orthorhombic Ni5Al7 (space group #38) was studied in EAM (force field) (remark: doubtful: it relaxed to a cell whose proportions differ from the given one's by over 8%), where its volume equals 14.4 Å³/atom.

Within DFT (PBEsol), tetragonal Ce2Co2SnGeH2 (space group #99) is found to have a formation energy of -0.55 eV/atom.

triclinic AlSeCl7 (space group #1) was studied in evGW0@PBEsol, where its calculated band gap equals 5.78 eV.

Within MGGAC, monoclinic TiSnPtTe6 (space group #8) (-3.6% biaxial strain in the (010) plane) is found to have a density of states within about 0.2 eV of the Fermi level of 0.095 states/eV per atom.

Within DFT (PBEsol), orthorhombic Ge4SSeTe2 (space group #42) is found to have a formation energy of -0.13 eV/atom.

Within MS2, Ru5CoNi2 (space group I4/mmm) is found to have a density of states within about 0.2 eV of the Fermi level of 0.980 states/eV per atom, a spin polarisation near the Fermi level of 0.57 % and a largest spin moment on one atom of 1.469 μB.

tetragonal Nb3As2 (space group #83) was studied in SevenNet-l3i5 (machine-learned potential), where its elastic constant C44 equals 68.02 GPa, its Poisson's ratio (Hill average) equals 0.342, its longitudinal speed of sound in a polycrystal equals 5.521 km/s, its transverse speed of sound in a polycrystal equals 2.704 km/s and its elastic Debye temperature equals 346.7 K.

rhombohedral PdAg6 (space group #166) was studied in PET-OMat-S (machine-learned potential), where its lowest optical phonon at the zone centre (negative if imaginary) equals 65.71 cm⁻¹.

Within PBEsol+DMFT, hexagonal CoNi5 (space group #189) is found to have a largest lasting moment of a d shell in the paramagnet of 1.270 μB, a largest instantaneous moment of a d shell of 1.754 μB and a mass enhancement of the quasiparticles of 2.462.

orthorhombic Ti5Ta (space group #38) was studied in vdW-DF-C09 (remark: doubtful: it includes the strain energy of another functional's geometry), where its formation energy equals 0.06 eV/atom.

tetragonal V7Si (space group #139) was studied in r2SCAN meta-GGA, where its refractive index at 589 nm equals 3.452 and its refractive index at 193 nm equals 1.154.

Within CAM-B3LYP, rhombohedral Al3BAs4 (space group #160) is found to have a calculated band gap of 4.19 eV.

Within HISS, monoclinic Nb3VS10 (space group #6) is found to have a calculated band gap of 1.82 eV.

Within r2SCAN meta-GGA, monoclinic BaAgNiAl5 (space group #12) is found to have a volume of 19.4 Å³/atom.

trigonal YScCu2O4 (space group #164) (-2.4% biaxial strain in the (0001) plane) was studied in mBJ (remark: doubtful), where its hole mass (harmonic mean over directions) equals 4.638 m_e.

Within HSE06+D3(BJ), WTa2S4Se2 (space group P3m1) (remark: doubtful: it includes the strain energy of another functional's geometry) is found to have a formation energy of -1.02 eV/atom.

tetragonal LiCd2GaS4 (space group #82) was studied in GLLB-SC, where its electron effective mass equals 0.25 m_e.

hexagonal xenon (Xe) (space group #194) was studied in HSE06+D3, where its calculated band gap equals 7.38 eV. In the lab, Xe (fcc, Fm-3m) shows a band gap of 9.3 eV.

cubic chromium monosilicide (CrSi) (space group #198) was studied in MS2 (remark: doubtful: it includes the strain energy of another functional's geometry), where its formation energy equals -0.06 eV/atom. In the lab, CrSi (P213) shows a formation enthalpy of -53.6 kJ/mol.

Within rev-vdW-DF2, monoclinic CuNCO (space group #6) is found to have an extinction coefficient at 193 nm of 1.494.

Within HSE06 hybrid DFT, PtAg3 (space group I4/mmm) is found to have a calculated band gap of 0.00 eV.

AuCu3-type UIn3 was studied in HISS (remark: not the ground state), where its density of states within about 0.2 eV of the Fermi level equals 0.340 states/eV per atom, its spin polarisation near the Fermi level equals -23.36 % and its largest spin moment on one atom equals 2.731 μB. Experimentally, UIn3 (Pm-3m) has an ordered moment of 1 μB (for U).

orthorhombic yttrium oxide chloride (YOCl) (space group #59) was studied in rev-vdW-DF2, where its volume equals 21.7 Å³/atom. As measured, YOCl (P4/nmm) has a volume of 16.75 Å³/atom (diffraction).

monoclinic VAu4 (space group #12) (-0.8% biaxial strain in the (001) plane) was studied in HSE06 hybrid DFT, where its calculated band gap equals 0.00 eV.